Calculated properties

| Compound | Symmetry | Case | Functional | Remark | ω_max(Γ) [cm^-1] | measured |
|---|---|---|---|---|---|---|
| Ca3BiCl3 | Pm-3m, no. 221 | - | r²SCAN | without LO-TO splitting | 254 | - |
| LiNbO3-type MgTiO3 | - | - | MACE-MPA-0 (machine-learned potential) | without LO-TO splitting | 787 | MgTiO3 (R-3): highest zone-centre phonon = 714 cm⁻¹ (powder, 293 K, Raman spectroscopy) |
| ZnSiN2 | R-3m, no. 166 | - | optB88-vdW | without LO-TO splitting | 701 | - |
| ScInAlN3 | P3m1, no. 156 | - | DFT-LDA | without LO-TO splitting | 677 | - |
| Mg2SO | P4/mmm, no. 123 | +1% biaxial strain in (001), no Poisson relaxation | GGA-PBEsol | without LO-TO splitting | 483 | - |
| Mg2Pb | Fm-3m | -0.75% biaxial strain in the (001) plane | PET-OMat-S (machine-learned potential) | without LO-TO splitting | 200 | - |
| Rb2Te | P6_3/mmc, no. 194 | at p = 6 GPa | DFT-LDA | without LO-TO splitting | 153 | - |
| InGaSe2 | R3m | - | MACE-MPA-0+D3(BJ) (machine-learned potential) | without LO-TO splitting | 258 | - |
| SnSi2Ge3 | I-4m2, no. 119 | -1.5% (001) biaxial strain | GFN1-xTB (tight binding) | without LO-TO splitting | 350 | - |
| AlInAsSb | Pmm2 | on the lattice of AlInPSb | MACE-MPA-0 (machine-learned potential) | without LO-TO splitting | 336 | - |
| NbS2 | R-3m, no. 166 | - | GFN1-xTB (tight binding) | without LO-TO splitting | 357 | NbS2 (3-layer polytype, R3m): highest zone-centre phonon = 450 cm⁻¹ (Raman spectroscopy) |
| ScPO4 | I-4, no. 82 | - | PBE+D3(BJ)-ATM | without LO-TO splitting | 1038 | - |